Within DFT-LDA, VIr₃ (space group Pm3̄m, cubic) is found to have a volume of 13.5 Å³/atom. As measured, it has a volume of 13.85 Å³/atom (diffraction).
CsRbLiRhBr6 (space group P3m1) (-1.5% biaxial strain in the (11-20) plane) was studied in AM05, where its volume equals 30.9 Å³/atom.
Within HSE, Ga5AlN4As2 (space group P3m1) is found to have a volume of 15.0 Å³/atom.
Within GGA-PBEsol, Na₂PdH₄ (space group I4/mmm, tetragonal) is found to have a volume of 12.9 Å³/atom.
VRuIrPt (space group Pmmm, orthorhombic) was studied in MACE-MPA-0 (machine-learned potential), where its volume equals 14.3 Å³/atom.
Within DFT-LDA, BaCaPd (space group P2₁/m, monoclinic) is found to have a volume of 33.7 Å³/atom.
InGa₄P₂Bi₃ (space group R3m, rhombohedral) was studied in HSE12, where its volume equals 27.9 Å³/atom.
Cd₂OSe (space group P3m1, trigonal) (P = 1 GPa) was studied in r²SCAN, where its volume equals 21.6 Å³/atom.
Within GGA-PBEsol, Ba₂NiCuAs₂ (space group P6̄m2, hexagonal) is found to have a volume of 23.6 Å³/atom.
Within r²SCAN, Ca₂AuGa₃ (space group Cm, monoclinic) (under uniaxial strain of -1.6% in the [001] direction) is found to have a volume of 20.9 Å³/atom.
β-SeO₂ was studied in HSE06+D3(BJ), where its volume equals 14.1 Å³/atom. Experiment gives SeO2 (P42/mbc) a volume of 14.58 Å³/atom (139 K, diffraction).
Mg₃N₂ (space group R3̄c, rhombohedral) (P = 8 GPa) was studied in PET-OMat-S (machine-learned potential), where its volume equals 11.5 Å³/atom.
Within PET-OMat-S (machine-learned potential), LaZnIn₂ (space group P4/mmm, tetragonal) is found to have a volume of 25.9 Å³/atom.
SO₂ (space group Aea2, orthorhombic) (P = 3 GPa) was studied in HSE06+D3, where its volume equals 15.3 Å³/atom. In experiments on SO2 (Aea2) at ambient pressure, the volume is 18.45 Å³/atom (143 K, diffraction).
WFe₂ (space group Fd3̄m, cubic) was studied in HSE, where its volume equals 13.4 Å³/atom.
Within GGA-PBEsol, beta-TaNO ((001)-plane biaxial strain: -2%) is found to have a volume of 10.3 Å³/atom. As measured, unstrained TaNO (P21/c) has a volume of 10.76 Å³/atom (diffraction).
Within HSE06+D3(BJ), ordered WSe₁.₂₅S₀.₂₅Te₀.₅ (space group P1, triclinic) is found to have a volume of 19.8 Å³/atom.
Within PET-OMAD-S (machine-learned potential), Cd₂NH (space group R3̄m, rhombohedral) is found to have a volume of 12.8 Å³/atom.
TaGaB (space group P2₁/m, monoclinic) was studied in HSE, where its volume equals 12.5 Å³/atom.
Within HSE12, Mg2ScNi3 (space group P4/mmm) is found to have a volume of 14.4 Å³/atom.
Within r2SCAN+SOC, PdCuS₂ (space group Pmna, orthorhombic) is found to have a volume of 18.4 Å³/atom.
Within HSE, CaZn₂As₂ (space group P3̄m1, trigonal) is found to have a volume of 21.2 Å³/atom. In experiments on it, the volume is 21.03 Å³/atom (diffraction).
Hg₂Cu₃S₃Te₂ (space group R3m, rhombohedral) was studied in GGA-PBEsol, where its volume equals 22.3 Å³/atom.
Within EAM (force field), TiNi₂ (space group Fd3̄m, cubic) (under uniaxial strain of -0.8% in the [001] direction) is found to have a volume of 12.8 Å³/atom.
Hf₂Zr₂C (space group P3̄m1, trigonal) was studied in rMS-RPBEl, where its volume equals 19.1 Å³/atom.
LaCoPoO₆ (space group P312, trigonal) was studied in HSE, where its volume equals 13.5 Å³/atom.
ordered TiSi₀.₅Ge₁.₅ (space group Cm, monoclinic) was studied in PET-OMAD-S (machine-learned potential), where its volume equals 15.2 Å³/atom.
Within GGA-PBEsol, Zr₂TaSiC₄ (space group P3m1, trigonal) ((112̄0)-plane biaxial strain: +3%) is found to have a volume of 14.6 Å³/atom.
Within r²SCAN, GaBP2 (space group P3m1) (+1.5% biaxial strain in the (0001) plane) is found to have a volume of 16.2 Å³/atom.
Within PET-OMat-S (machine-learned potential), Ga4Sb3P (space group P-43m) is found to have a volume of 27.6 Å³/atom.
Within PET-OMAD-S+D3(BJ) (machine-learned potential), In₂AlP₂As (space group I4̄m2, tetragonal) ((001)-plane biaxial strain: +0.8%) is found to have a volume of 23.9 Å³/atom.
pyrite PdSe₂ ((001)-plane biaxial strain: +0.75%) was studied in OFR2, where its volume equals 19.8 Å³/atom. Experiment gives unstrained PdSe2 (Pbca) a volume of 21.20 Å³/atom (diffraction).